L12 LaTl₃, (111) surface, 11.1 Å thick film / PW91 / work function φ 3.5 eV
PdAu, (11-20)-cut slab, approx. thickness: 7 Å, orientation: {110} (parent cubic basis), substitution: Ni for outermost Pd / GGA-PBE / work function φ 4.9 eV
Ca₃Sr (#221), (111) surface, 6.4 Å thick film / GGA-PBEsol / work function φ 2.8 eV
Pd2GeSi (P21), (100) surface, 9.8 Å film / GGA-PBEsol / work function φ 4.6 eV
Nb₂CS₂, N replacing C in a sheet, 14.3% N-doped / vdW-DF-cx / work function φ 5.5 eV
TaNbWC3 (Imm2), (010) surface, 6.7 Å film / GGA-PBE / work function φ 3.7 eV
SnGeS₂Se₂, Ga replacing Ge in a sheet, 16.7% Ga-doped / r²SCAN (remark: doubtful) / work function φ 6.5 eV
ZrTa₂ (#139), (100) surface, 8.4 Å thick film / GGA-PBEsol / work function φ 3.5 eV
PdCoO₂ delafossite, (10-10) surface, 5.8 Å thick film / r²SCAN / work function φ 5.1 eV [experimental value: PdCoO2 (R-3m): work function = 7.8 eV (single crystal, (0001) face, scanning tunnelling microscopy)]
LaCuAl₃ (#107), (100) surface, 4.3 Å thick film / PBE+D3(BJ) / work function φ 3.9 eV
orthorhombic NiGe, (100) surface, 5.3 Å thick film / GGA-PBEsol / work function φ 4.5 eV
CuSnO₂ (#99), free-standing 2D crystal, 1 monolayer / LDA+U (remark: doubtful) / work function φ 5.2 eV
L12 CuNi₃, (111) surface, 4.0 Å thick film / GGA-PBEsol / work function φ 5.1 eV
NiCrO4 (C2/m), sheet, 2 layers / LDA / work function φ 7.5 eV
Li₂PtGa (#216), (110) surface, 6.3 Å thick film / GGA-PBE / work function φ 3.7 eV
CoPtAgAl (#216), (110) surface, 8.6 Å thick film / r²SCAN (remark: doubtful) / work function φ 4.7 eV
4H-Ge (#194), (0001) surface, H-terminated 19.7 Å slab / PBEsol+D3(BJ)+SOC / work function φ 4.2 eV
AgCuSn (#139), (100) surface, 8.2 Å thick film / r²SCAN / work function φ 4.4 eV
C40 TaSi2 (P6422), (0001) surface, 10.9 Å film / GGA-PBE / work function φ 4.2 eV [experimental value: TaSi2 (P6222): work function = 4.71 eV (298 K)]
W2MoSi6 (C222), (001) surface, 6.6 Å film / HSE06+D3(BJ)-ATM / work function φ 4.4 eV
CrB₂, (11-20)-cut slab, roughly 7 Å in thickness, outermost Cr sites occupied by V / LDA (remark: doubtful) / work function φ 5.5 eV
PtCuAl₃ (#156), (11-20) surface, 6.4 Å thick film / GGA-PBE / work function φ 4.6 eV
NiCuAl (#44), (010) surface, 5.0 Å thick film / GGA-PBE / work function φ 4.4 eV
LiSbSe2, Bi substituting for Se (6-fold site) in a sheet, 1 in 16 / PBE+D3(BJ) (remark: doubtful) / work function φ 4.5 eV
Mo (#229), (001) surface, 4.7 Å thick film / LDA / work function φ 4.3 eV [experimental value: work function = 4.5 eV (single crystal, (001) face, thermionic emission)]
Pt3Se4Te2 (P3m1), sheet, 2 layers / r²SCAN (remark: doubtful) / work function φ 4.9 eV
rutile WO2 (P42/mnm), (100) surface, 5.0 Å film / GGA-PBE / work function φ 6.2 eV [experimental value: WO2 (P21/c): work function = 4.95 eV]
Heusler Ru₂TiSn (#225), (110) surface, 8.8 Å thick film / LDA / work function φ 4.6 eV
Cr₃Fe₂ (#12), (100) surface, 17.1 Å thick film / GGA-PBE (remark: doubtful) / work function φ 4.0 eV
Pt2Si (I4/mmm), (101) surface, 9.8 Å film / GGA-PBEsol / work function φ 5.0 eV [experimental value: Pt2Si (I4/mmm): work function = 5.17 eV (photoemission in ultrahigh vacuum)]
fcc Ag, (111) surface, 14.0 Å thick film / r²SCAN / work function φ 4.4 eV [experimental value: work function = 4.5 eV (single crystal, (111) face, 298 K, UPS secondary electron cutoff)]
Pt₂Al₃ (#164), (10-10) surface, 14.6 Å thick film / vdW-DF-cx / work function φ 4.7 eV